DFT results

* Ga2S2Te [I41md]: r2SCAN volumetric mass density 4.220 g/cc, average nearest-neighbor distance 2.350 Å, lattice parameter a 7.139 Å, c-axis lattice parameter 10.23 Å, avg. distance from S to its 3 NNs 2.331 Å
* Co2ZnGe2 [P-3m1]: r2SCAN volumetric mass density 8.264 g/cc, average nearest-neighbor distance 2.370 Å, lattice parameter a 4.012 Å, c-axis lattice parameter 4.734 Å, Zn-site bond length averaged over the 6 nearest neighbours 2.443 Å
* Nb2Mo4CuPt [Pmmm]: r2SCAN volumetric mass density 10.99 g/cc, average nearest-neighbor distance 2.560 Å, lattice parameter a 4.978 Å, b-axis lattice constant 4.996 Å, c-axis lattice parameter 5.031 Å, Cu-site bond length averaged over the 12 nearest neighbours 2.792 Å
* barium aluminum niobate [Fm-3m]: HSE06 volumetric mass density 6.485 g/cc, average nearest-neighbor distance 2.145 Å, lattice parameter a 7.950 Å, Nb-site bond length averaged over the 6 nearest neighbours 2.000 Å
* AgIn2NiBiSb [C2]: r2SCAN volumetric mass density 9.156 g/cc, average nearest-neighbor distance 2.869 Å, avg. distance from Bi to its 15 NNs 3.358 Å, avg. distance from Sb to its 15 NNs 3.344 Å
* Ga5AlAs4Sb2 [Pmm2]: r2SCAN volumetric mass density 5.145 g/cc, average nearest-neighbor distance 2.494 Å, lattice parameter a 4.121 Å, b-axis lattice constant 12.38 Å, c-axis lattice parameter 5.815 Å, As-site bond length averaged over the 4 nearest neighbours 2.482 Å
* Cd3HgS3Te [Pc]: r2SCAN volumetric mass density 5.702 g/cc, average nearest-neighbor distance 2.582 Å, lattice parameter a 6.996 Å, b-axis lattice constant 7.414 Å, c-axis lattice parameter 11.04 Å, conventional-cell β 129.2 deg
* In2ZnSiN4 [Pm]: r2SCAN volumetric mass density 5.996 g/cc, average nearest-neighbor distance 1.895 Å, lattice parameter a 5.392 Å, b-axis lattice constant 3.241 Å, c-axis lattice parameter 6.009 Å, conventional-cell β 90.86 deg
* LiBeP [P63/mmc]: r2SCAN volumetric mass density 1.850 g/cc, average nearest-neighbor distance 2.325 Å, lattice parameter a 3.619 Å, c-axis lattice parameter 7.424 Å, P-site bond length averaged over the 3 nearest neighbours 2.090 Å [experimental value: LiBeP (anti-PbFCl type, P4/nmm): density = 1.98 g/cm³]
* Mo2CoPt5 [Amm2]: r2SCAN volumetric mass density 17.20 g/cc, average nearest-neighbor distance 2.687 Å, lattice parameter a 4.503 Å, b-axis lattice constant 5.474 Å, c-axis lattice parameter 9.606 Å, avg. distance from Co to its 12 NNs 2.746 Å
* Pd9In2Sn [P-3m1]: r2SCAN volumetric mass density 11.30 g/cc, average nearest-neighbor distance 2.819 Å, lattice parameter a 5.656 Å, c-axis lattice parameter 6.928 Å, avg. distance from Sn to its 12 NNs 2.823 Å, avg. distance from In to its 12 NNs 2.831 Å
* Sc2CuZn3 [R-3m]: r2SCAN volumetric mass density 6.027 g/cc, average nearest-neighbor distance 2.718 Å, lattice parameter a 5.148 Å, c-axis lattice parameter 12.59 Å, Cu-site bond length averaged over the 6 nearest neighbours 2.571 Å
* CdHgZn2Te4 [Cm]: HSE06 volumetric mass density 6.186 g/cc, average nearest-neighbor distance 2.706 Å, lattice parameter a 14.87 Å, b-axis lattice constant 4.482 Å, c-axis lattice parameter 7.798 Å, conventional-cell β 99.79 deg
* Hf3WCN3 [Amm2]: r2SCAN volumetric mass density 14.05 g/cc, average nearest-neighbor distance 2.205 Å, lattice parameter a 3.183 Å, b-axis lattice constant 6.343 Å, c-axis lattice parameter 9.052 Å, W-site bond length averaged over the 6 nearest neighbours 2.260 Å
* K2Ba2BiSb [P-4m2], m/n superlattice, m = 2, n = 2: r2SCAN volumetric mass density 3.958 g/cc, average nearest-neighbor distance 3.592 Å, lattice parameter a 5.875 Å, c-axis lattice parameter 16.62 Å, avg. distance from Sb to its 8 NNs 3.584 Å, avg. distance from Bi to its 8 NNs 3.612 Å
* VZn3 [Pm-3m]: PBEsol volumetric mass density 7.748 g/cc, average nearest-neighbor distance 2.655 Å, lattice parameter a 3.755 Å, V-site bond length averaged over the 12 nearest neighbours 2.655 Å [experimental value: a = 3.848 Å (diffraction)]
* InGaN2 [Cm]: r2SCAN volumetric mass density 6.596 g/cc, average nearest-neighbor distance 2.001 Å, lattice parameter a 12.34 Å, b-axis lattice constant 3.352 Å, c-axis lattice parameter 5.851 Å, conventional-cell β 117.8 deg
* AuInTe2 [R3m]: r2SCAN volumetric mass density 6.908 g/cc, average nearest-neighbor distance 2.750 Å, lattice parameter a 4.589 Å, c-axis lattice parameter 22.42 Å, Au-site bond length averaged over the 4 nearest neighbours 2.817 Å
* Ca2Pt3Zn [R-3m]: r2SCAN volumetric mass density 11.02 g/cc, average nearest-neighbor distance 2.751 Å, lattice parameter a 5.557 Å, c-axis lattice parameter 12.36 Å, Zn-site bond length averaged over the 6 nearest neighbours 2.611 Å
* disodium diselenide [Immm]: r2SCAN volumetric mass density 3.412 g/cc, average nearest-neighbor distance 2.800 Å, lattice parameter a 4.304 Å, b-axis lattice constant 5.464 Å, c-axis lattice parameter 8.442 Å, Na-site bond length averaged over the 11 nearest neighbours 3.244 Å [experimental value: NaSe (Li2O2 type, P63/mmc): density = 3.35 g/cm³]
* AlMo5 [Cmmm]: r2SCAN volumetric mass density 9.070 g/cc, average nearest-neighbor distance 2.678 Å, lattice parameter a 4.424 Å, b-axis lattice constant 9.409 Å, c-axis lattice parameter 4.457 Å, Al-site bond length averaged over the 8 nearest neighbours 2.751 Å
* La3FeIn [P4mm]: r2SCAN volumetric mass density 6.677 g/cc, lattice parameter a 5.293 Å, c-axis lattice parameter 5.215 Å, In-site bond length averaged over the 12 nearest neighbours 3.725 Å
* HfTi2Fe3Al6 [Imm2]: r2SCAN volumetric mass density 6.072 g/cc, average nearest-neighbor distance 2.575 Å, lattice parameter a 4.265 Å, b-axis lattice constant 12.79 Å, c-axis lattice parameter 6.051 Å, avg. distance from Fe to its 14 NNs 2.789 Å
* MoSeTe [P3m1]: rVV10 volumetric mass density 7.045 g/cc, average nearest-neighbor distance 2.651 Å, lattice parameter a 3.462 Å, c-axis lattice parameter 6.870 Å, Mo-site bond length averaged over the 6 nearest neighbours 2.687 Å